## tetragonal intermetallic TiNi6In (space group P4/mmm)
LDA results
cell volume per atom: 11.5 Å3/atom

## rhombohedral Mg2O6SiSn (space group R3)
PET-OMAD-S (machine-learned potential) results
cell volume per atom: 10.0 Å3/atom

## Bi2O2Se (space group I4/mmm), at 5 GPa
r2SCAN results
cell volume per atom: 17.7 Å3/atom
experiment: Bi2O2Se (I4/mmm) at ambient pressure: volume 18.49 Å³/atom (diffraction)

## monoclinic Cl2INZn3 (space group Pm)
rVV10 results
cell volume per atom: 22.1 Å3/atom

## triclinic Ge4OS7 (space group P1)
r2SCAN results
cell volume per atom: 23.2 Å3/atom

## HfSnSi2CGe3 (space group Cm)
r2SCAN+SOC results
cell volume per atom: 20.1 Å3/atom

## tetragonal intermetallic NbFePtPd (space group I-4m2)
mBEEF results
cell volume per atom: 14.5 Å3/atom

## cubic intermetallic Pd2AuSn (space group Fm-3m)
r2SCAN+rVV10 results
cell volume per atom: 16.6 Å3/atom

## MgZnO2 (space group P-4m2)
r2SCAN results
cell volume per atom: 11.8 Å3/atom

## tetragonal AsCa2Cs2Sb (space group P4mm)
r2SCAN+SOC results
cell volume per atom: 40.3 Å3/atom

## monoclinic Al4As2InSb3 (space group Cm)
r2SCAN-L results
cell volume per atom: 27.5 Å3/atom

## KTlS3 (space group Cmc21)
r2SCAN+D4+SOC results
cell volume per atom: 26.3 Å3/atom

## trigonal Al3As3GaSb (space group P3m1), under biaxial strain of +1.2% in the (0001) plane
PBEsol results
cell volume per atom: 24.8 Å3/atom

## B2 HgLi
PBEsol results
cell volume per atom: 17.4 Å3/atom
experiment: volume 17.76 Å³/atom (diffraction)

## orthorhombic AsCoS (space group Pmn21)
TM results
cell volume per atom: 14.4 Å3/atom
experiment: AsCoS (Pca21): volume 14.49 Å³/atom (diffraction)

## tetragonal intermetallic TaMo2W3 (space group P4/mmm)
vdW-DF2 results
cell volume per atom: 17.3 Å3/atom